At the LDA level, C54 TiGe$_2$ (space group Fddd) (+1.5% [001]/[010] shear strain) shows a density of states within about 0.2 eV of the Fermi energy of 0.358 states/eV per atom.
According to PBEsol, TlGa3AlSb5 (space group R3m) has a computed VBM–CBM gap of 0.00 eV.
According to r2SCAN, Sb$_4$SeS$_5$ (space group P2$_1$/m) has a conduction-band effective mass of 0.48 m0.
At the PBE level, MoWTaN$_3$ (space group R3) (+1.5% biaxial strain parallel to (0001), zero out-of-plane strain) shows a density of states within about 0.2 eV of the Fermi energy of 0.526 states/eV per atom, a strain energy E$_s$ of 11.32 meV atom⁻¹ and a half-trace of the in-plane stress tensor (compression negative) of 11.04 GPa.
At the PBEsol level, In$_8$PAs$_7$ (space group I$\bar{4}$2m) (P = 0.5 GPa) shows a volumetric change of -0.836 %.
According to PBE+SOC, a freestanding sheet of SnZrSe$_4$ has a density of states within about 0.2 eV of the Fermi energy of 0.198 states/eV per atom.
At the PBE+D3(BJ) level, 1T-NbTe$_2$ (space group P$\bar{3}$m1) (remark: without LO-TO splitting) shows a highest optical phonon frequency at Γ of 259 cm⁻¹. When NbTe2 (monoclinic distorted 1T, C2/m) is measured, the highest zone-centre phonon is 254.1 cm⁻¹ (Raman spectroscopy).
According to PBE+D3(BJ), MoSTe (space group R3m) has an a of 3.324 Å, a length of lattice vector c of 18.94 Å, a theoretical density of 7.027 g cm⁻³, a ⟨d$_{NN}$⟩ of 2.515 Å, a smallest first-neighbour distance of sulfur of 2.416 Å and a d$_{max}$ from S to its first coordination shell of 2.416 Å.
According to LDA, Cu$_5$In$_3$O$_4$ (space group Cm) (-3% equibiaxial strain in (010)) (remark: doubtful: the average over energy may be far from the value at the Fermi level itself, and can even change the other way) has a density of states within about 0.4 eV of the Fermi energy of 0.188 states/eV per atom.
At the PBEsol level, NbHf$_3$O$_8$ (space group P$\bar{4}$m2) (P = 6 GPa) shows a volume per atom of 10.4 Å³ per atom.
At the SevenNet-0 (machine-learned potential) level, MgMnGe2N4 (space group Cm) shows an enthalpy of formation of -0.09 eV per atom.
According to rVV10, MoWSn$_2$S$_8$ (space group Pmm2) (-3% equibiaxial strain in (100)) has a d$_{max}$ from Sn to its first coordination shell of 2.759 Å and a strain perpendicular to the (100) plane of 1.303 %.
According to SevenNet-0 (machine-learned potential), Fe4Co3Ni (space group Cmmm) (+1.5% uniaxial strain along [010]) (remark: doubtful: it relaxed to a cell whose proportions differ from the given one's by over 8%) has a uniaxial stress (tension positive) of -0.516 GPa.
According to PBE, Cd$_2$Ni$_9$Y (space group P6$_3$/mmc) has an a of 4.886 Å and a length of lattice vector c of 15.78 Å.
According to PBE, Ni$_2$SeTe (space group P$\bar{3}$m1) (in the unit cell of Cr$_2$SeTe) has a computed VBM–CBM gap of 0.00 eV.
At the PBEsol level, Mn3NiN (space group P-4m2) (+2.4% biaxial strain in the (001) plane) shows a density of states within about 0.4 eV of the Fermi energy of 0.865 states/eV per atom, a max. atomic spin moment m$_s$ of 2.718 μB, a strain energy E$_s$ of 12.74 meV atom⁻¹ and a half-trace of the in-plane stress tensor (compression negative) of 8.001 GPa.